Computed values

When FeB-type HfSi (Pnma) (+1% uniaxial strain along [100]) is calculated with PBE, the lattice parameter along the a axis is 6.967 Å, the b is 3.776 Å, the lattice parameter c is 5.237 Å, the density is 9.961 g/cm3, the average nearest-neighbor distance ⟨dNN⟩ is 2.587 Å and the shortest bond length from Hf to its first coordination sphere is 2.707 Å. Experimentally, HfSi (Pnma) has a = 6.889, b = 3.772, c = 5.223 Å (diffraction, on the paper's own axes). Experimentally, unstrained HfSi (FeB type, Pnma) has a density of 10.27 g/cm³.

When MoHfP2 (Imm2) (uniaxial strain ∥ [001]: -0.8%) is calculated with PBE, the lattice parameter along the a axis is 3.267 Å, the b is 3.431 Å, the lattice parameter c is 11.48 Å, the density is 8.678 g/cm3, the average nearest-neighbor distance ⟨dNN⟩ is 2.505 Å and the shortest bond length from Hf to its first coordination sphere is 2.585 Å.

When hexagonal close-packed Pd is calculated with PBE, the lattice parameter along the a axis is 2.765 Å, the lattice parameter c is 4.642 Å, the density is 11.50 g/cm3, the average nearest-neighbor distance ⟨dNN⟩ is 2.765 Å and the d_min(Pd–any atom) is 2.765 Å. In experiments on Pd (cubic, Fm-3m), the density is 12.02 g/cm³ (293 K).

We ran r2SCAN+rVV10 on NiPS3 (C2/m) (ε_biax = +1% in the (001) plane) and found that its lattice parameter along the a axis is 5.857 Å, its b is 10.15 Å, its lattice parameter c is 6.604 Å, its density is 3.292 g/cm3, its average nearest-neighbor distance ⟨dNN⟩ is 2.120 Å and its shortest bond length from P to its first coordination sphere is 2.035 Å. In the lab, NiPS3 (C2/m) shows a = 5.812 Å (on the paper's own axes).

When Sc2YLaO6 (P-3m1) is calculated with LDA, the lattice parameter along the a axis is 3.612 Å, the lattice parameter c is 12.04 Å, the density is 5.049 g/cm3 and the average nearest-neighbor distance ⟨dNN⟩ is 2.079 Å.

When GaAl2N3 (Pm) (+0.5% uniaxial strain along [010]) is calculated with PBE, the lattice parameter along the a axis is 5.436 Å, the b is 3.165 Å, the lattice parameter c is 7.703 Å, the density is 4.153 g/cm3, the average nearest-neighbor distance ⟨dNN⟩ is 1.913 Å and the shortest bond length from N to its first coordination sphere is 1.898 Å.

We ran PBEsol on GeVCSn (P3m1) and found that its lattice parameter along the a axis is 3.415 Å, its lattice parameter c is 7.019 Å, its density is 5.957 g/cm3 and its average nearest-neighbor distance ⟨dNN⟩ is 2.126 Å.

When Ga3InO6 (Cm) is calculated with PBEsol, the lattice parameter along the a axis is 11.46 Å, the b is 3.175 Å, the lattice parameter c is 6.750 Å, the density is 5.986 g/cm3, the average nearest-neighbor distance ⟨dNN⟩ is 1.881 Å and the conventional-cell β is 108.5 degrees.

We ran PBE+U on Ba3NiIrO6 (R-3c) and found that its lattice parameter along the a axis is 10.15 Å and its lattice parameter c is 11.53 Å.

We ran r2SCAN on Ti2ZrHfSi4 (Pmmm) (pressure: 3 GPa) and found that its lattice parameter along the a axis is 3.741 Å, its b is 4.368 Å, its lattice parameter c is 7.689 Å, its density is 6.314 g/cm3, its average nearest-neighbor distance ⟨dNN⟩ is 2.677 Å and its shortest bond length from Hf to its first coordination sphere is 2.671 Å.

We ran PBE on NiTbGe3 (Cmmm) and found that its lattice parameter along the a axis is 4.100 Å, its b is 21.73 Å and its lattice parameter c is 4.107 Å.

We ran PBEsol on NiPd2PtSi4 (Pm) (ε_biax = +1.5% in the (001) plane) and found that its lattice parameter along the a axis is 5.525 Å, its b is 3.517 Å, its lattice parameter c is 5.840 Å, its density is 8.473 g/cm3, its average nearest-neighbor distance ⟨dNN⟩ is 2.375 Å and its shortest bond length from Ni to its first coordination sphere is 2.344 Å.

When BaSnO2S (P4/mmm) is calculated with PBEsol, the lattice parameter along the a axis is 4.225 Å, the lattice parameter c is 4.967 Å, the density is 5.996 g/cm3 and the average nearest-neighbor distance ⟨dNN⟩ is 2.362 Å.

When Co2PdNiGe4 (Pm) is calculated with PBEsol, the lattice parameter along the a axis is 5.398 Å, the b is 3.359 Å, the lattice parameter c is 5.988 Å, the density is 8.771 g/cm3, the average nearest-neighbor distance ⟨dNN⟩ is 2.342 Å and the conventional-cell β is 90.50 degrees.

We ran PBEsol on orthorhombic BaH2 and found that its lattice parameter along the a axis is 6.632 Å, its b is 4.110 Å, its lattice parameter c is 7.702 Å, its density is 4.408 g/cm3 and its average nearest-neighbor distance ⟨dNN⟩ is 2.625 Å. In experiments on BaH2 (Pnma), a = 6.782, b = 4.16, c = 7.843 Å (orthorhombic cotunnite-type, 298 K, Pnma setting, neutron powder diffraction, on the paper's own axes) and the density is 4.16 g/cm³ (orthorhombic, 298 K).

When bcc La (pressure: 4 GPa) is calculated with r2SCAN, the lattice parameter along the a axis is 4.069 Å, the density is 6.849 g/cm3, the average nearest-neighbor distance ⟨dNN⟩ is 3.524 Å, the shortest bond length from La to its first coordination sphere is 3.524 Å, the distance from lanthanum to the furthest atom in its first coordination sphere is 3.524 Å and the ΔV/V is -12.63 %. As measured, La (γ (bcc), Im-3m) at ambient pressure has a = 4.26 Å (above 865 °C). As measured, La (γ, Im-3m) at ambient pressure has a density of 5.97 g/cm³ (higher allotrope, not at 20 C).